First-principles data

According to PBEsol, trigonal Al2SSe3Tl2 (space group P3m1) (-3% biaxial strain in the (0001) plane, other dimensions held) has a theoretical band gap of 0.0 eV.
At the DD-RSH-CAM level, SrGe2Br6 (space group C2/m) shows a theoretical band gap of 4.0 eV.
As measured, unstrained GaO4Ta (P2/c) has a band gap of 4.61 eV (powder, diffuse reflectance). At the rVV10 level, monoclinic GaO4Ta (space group C2/m) (on the lattice of InTaO4) shows a theoretical band gap of 3.2 eV.
According to r²SCAN+SOC, SrAgAuGe2 (space group I-4m2) has a theoretical band gap of 0.0 eV.
According to GW (G0W0@HSE06), trigonal GaInN3Sc (space group P3m1) (at 12 GPa) has a theoretical band gap of 3.1 eV.
Experiment gives Hf3S5Se (alloy, P-3m1) a band gap of 1.73 eV (300 K, optical absorption edge). At the HSE06+D3(BJ) level, rhombohedral Hf3S5Se (space group R3) shows a theoretical band gap of 1.4 eV.
At the HSE06 level, Cs3RbAu2Sb2 (space group Pm) shows a theoretical band gap of 1.6 eV.
According to vdW-DF3-opt1, trigonal BiCsF6Hg (space group P3) has a theoretical band gap of 2.6 eV.
At the HSE12s level, WMo3N4 (space group P-3m1) shows a theoretical band gap of 0.0 eV.
According to r2SCAN, trigonal Cd7Te8Zn (space group P3m1) has a theoretical band gap of 1.2 eV.
According to PBEsol, MgHg3Te4 (space group I-42m) has a theoretical band gap of 0.0 eV.
According to HSE06, monoclinic GeO6SiSr2 (space group P2_1) has a theoretical band gap of 5.7 eV.
At the PBEsol level, orthorhombic GeSiSn2 (space group Fmm2) (-0.5% biaxial strain in the (100) plane) shows a theoretical band gap of 0.0 eV.
Experiment gives Al2GaN3 (alloy, P63mc) a band gap of 4.87 eV (film, optical transmittance and reflectance). According to GLLB-SC, orthorhombic Al2GaN3 (space group Imm2) (+2% biaxial strain in the (001) plane, other dimensions held) has a theoretical band gap of 4.8 eV.
According to optB88-vdW, trigonal C5Nb2Ta2W (space group P3m1) has a theoretical band gap of 0.0 eV.
At the SCAN+rVV10 level, hexagonal GePtZr (space group P-62m) (on the lattice of ZrNiGe) shows a theoretical band gap of 0.0 eV.
At the HSE06 level, Fr2Li2ZnCuPo4 (space group C222) shows a theoretical band gap of 0.0 eV.
At the evGW0@r²SCAN level, Al4Si4AsP3 (space group Cm) shows a theoretical band gap of 1.7 eV.
At the HSE12s+SOC level, cubic CaIr2La (space group Fm-3m) shows a theoretical band gap of 0.0 eV.
According to optB88-vdW, tetragonal NiRu2Y3 (space group P4/mmm) (+2% biaxial strain in the (110) plane) has a theoretical band gap of 0.0 eV.
According to r2SCAN, NaMgAsO4 (space group I-4) (at 10 GPa) has a theoretical band gap of 5.0 eV.
At the SCAN+rVV10 level, HgSiSe (space group Pmn21) shows a theoretical band gap of 0.0 eV.
At the r2SCAN level, orthorhombic In3Pd3Pt3Sc2Zr (space group Imm2) (+2% biaxial strain in the (100) plane) shows a theoretical band gap of 0.0 eV.
According to SG4, hexagonal CoIrV (space group P6_3/mmc) (+0.75% biaxial strain in the (0001) plane) has a theoretical band gap of 0.0 eV.